## Co2AgCu2 (R-3m)
EAM (force field) results
remark: without LO-TO splitting
maximum zone-center phonon frequency (no LO-TO splitting): 289 cm-1

## InGaSTe₂, sheet
PET-OMAD-S (machine-learned potential) results
remark: without LO-TO splitting
maximum zone-center phonon frequency (no LO-TO splitting): 266 cm-1

## Na₂PdC₂ (P3̄m1, no. 164), -2% biaxial strain parallel to (0001)
DFT (PBEsol) results
remark: without LO-TO splitting
maximum zone-center phonon frequency (no LO-TO splitting): 1849 cm-1
lab value: unstrained Na2PdC2 (P-3m1): highest zone-centre phonon = 1862 cm⁻¹ (powder, Raman)

## TiV₂ (Fd3̄m, no. 227)
DFT (PBEsol) results
remark: without LO-TO splitting
maximum zone-center phonon frequency (no LO-TO splitting): 346 cm-1

## Mg₂SSe (P4̄m2, no. 115), uniaxial strain ∥ [110]: -0.5%
DFT (PBEsol) results
remark: without LO-TO splitting
maximum zone-center phonon frequency (no LO-TO splitting): 327 cm-1

## HfSSe (P3m1, no. 156), +3% biaxial strain parallel to (0001)
r²SCAN+D3(BJ)-ATM results
remark: without LO-TO splitting
maximum zone-center phonon frequency (no LO-TO splitting): 287 cm-1

## SiSn (I4̄m2, no. 119)
PET-OMAD-S (machine-learned potential) results
remark: without LO-TO splitting
maximum zone-center phonon frequency (no LO-TO splitting): 414 cm-1

## 1T-HfSe2 (P-3m1), -1.6% biaxial strain in the (0001) plane
optB88-vdW results
remark: without LO-TO splitting
maximum zone-center phonon frequency (no LO-TO splitting): 228 cm-1

## SiGe₁₁ (P3m1, no. 156)
PET-OMAD-S (machine-learned potential) results
remark: without LO-TO splitting
maximum zone-center phonon frequency (no LO-TO splitting): 380 cm-1

## Mg₃ZnO₄ (Pm3̄m, no. 221), under 5 GPa pressure
DFT (PBEsol) results
remark: without LO-TO splitting
maximum zone-center phonon frequency (no LO-TO splitting): 537 cm-1

## InP (P63mc), on the lattice of InAs
PET-OMat-S (machine-learned potential) results
remark: without LO-TO splitting
maximum zone-center phonon frequency (no LO-TO splitting): 267 cm-1
lab value: unstrained InP (zincblende, F-43m): highest zone-centre phonon = 308.2 cm⁻¹ (4.2 K, quoted from earlier work)

## carbon (C) (Fmmm, no. 69), shear strain of +3% between the [010] and [001] directions
rVV10 results
remark: without LO-TO splitting
maximum zone-center phonon frequency (no LO-TO splitting): 1543 cm-1
lab value: C (Fmmm): highest zone-centre phonon = 1584 cm⁻¹ (nanostructure, Raman)

## Ga₂InPAs₂ (I4̄m2, no. 119)
PET-OMat-S (machine-learned potential) results
remark: without LO-TO splitting
maximum zone-center phonon frequency (no LO-TO splitting): 321 cm-1

## BST 50/50 (BaSrTi₂O₆) (Cm, no. 8), +2% biaxial strain parallel to (001)
MACE-MPA-0+D3(BJ) (machine-learned potential) results
remark: without LO-TO splitting
maximum zone-center phonon frequency (no LO-TO splitting): 758 cm-1

## Al₂PAs (P3m1, no. 156)
SevenNet-0 (machine-learned potential) results
remark: without LO-TO splitting
maximum zone-center phonon frequency (no LO-TO splitting): 403 cm-1

## Li₂CdPb (Fm3̄m, no. 225)
DFT-LDA results
remark: without LO-TO splitting
maximum zone-center phonon frequency (no LO-TO splitting): 320 cm-1

## Zn₂SeTe (P3m1, no. 156)
PET-OMat-S (machine-learned potential) results
remark: without LO-TO splitting
maximum zone-center phonon frequency (no LO-TO splitting): 196 cm-1

## BaLi₂ (P6/mmm, no. 191)
DFT (PBE) results
remark: without LO-TO splitting
maximum zone-center phonon frequency (no LO-TO splitting): 281 cm-1

## alpha-pearl ash (P6₃/mmc, no. 194)
DFT (PBE) results
remark: without LO-TO splitting
maximum zone-center phonon frequency (no LO-TO splitting): 1372 cm-1

## Sc4YN5 (R-3m)
r2SCAN meta-GGA results
remark: without LO-TO splitting
maximum zone-center phonon frequency (no LO-TO splitting): 647 cm-1

## Li₄PbSe₂I₂ (P4/mmm, no. 123)
PBE+D3 results
remark: without LO-TO splitting
maximum zone-center phonon frequency (no LO-TO splitting): 431 cm-1

## KScO2 (R-3m), +3% uniaxial strain along [1-100], other dimensions held
PET-MAD-S 1.6 (machine-learned potential) results
remark: without LO-TO splitting
maximum zone-center phonon frequency (no LO-TO splitting): 503 cm-1

## Hf₂ZrTiN₄ (Cm, no. 8)
PET-OMat-S (machine-learned potential) results
remark: without LO-TO splitting
maximum zone-center phonon frequency (no LO-TO splitting): 560 cm-1

## Al₂PSb (R3m, no. 160), under 8 GPa pressure
PBE+D3(BJ) results
remark: without LO-TO splitting
maximum zone-center phonon frequency (no LO-TO splitting): 472 cm-1

## hafnium(IV) carbide (HfC) (Fm3̄m, no. 225), in the TaC lattice
MACE-MPA-0 (machine-learned potential) results
remark: without LO-TO splitting
maximum zone-center phonon frequency (no LO-TO splitting): 497 cm-1

## HfCrFe2 (P4/mmm)
DFT (PBEsol) results
remark: without LO-TO splitting
maximum zone-center phonon frequency (no LO-TO splitting): 279 cm-1

## LiScSTe (Pmm2), -3% biaxial strain in the (001) plane
PET-OMat-S (machine-learned potential) results
remark: without LO-TO splitting
maximum zone-center phonon frequency (no LO-TO splitting): 425 cm-1

## HfWO5 (I4mm)
PET-OMAD-S (machine-learned potential) results
remark: without LO-TO splitting
maximum zone-center phonon frequency (no LO-TO splitting): 1019 cm-1

## SiGe (P3̄m1, no. 164)
DFT-LDA results
remark: without LO-TO splitting
maximum zone-center phonon frequency (no LO-TO splitting): 489 cm-1
lab value: Si0.5Ge0.5 (diamond-type random alloy, Fd-3m): highest zone-centre phonon = 490 cm⁻¹ (film, 300 K, Raman scattering)

## Ag₃ClBr₂ (P3̄m1, no. 164)
DFT (PBE) results
remark: without LO-TO splitting
maximum zone-center phonon frequency (no LO-TO splitting): 153 cm-1

## 2H-silver indium oxide (P6₃/mmc, no. 194)
DFT (PBEsol) results
remark: without LO-TO splitting
maximum zone-center phonon frequency (no LO-TO splitting): 639 cm-1
lab value: AgInO2 (3-layer polytype, R-3m): highest zone-centre phonon = 614 cm⁻¹ (powder, Raman)

## rutile SnO2 (P42/mnm), +1.6% uniaxial strain along [001]
LAK results
remark: without LO-TO splitting
maximum zone-center phonon frequency (no LO-TO splitting): 757 cm-1
lab value: unstrained SnO2 (rutile, P42/mnm): highest zone-centre phonon = 779.5 cm⁻¹ (powder, 80 K, Raman spectroscopy)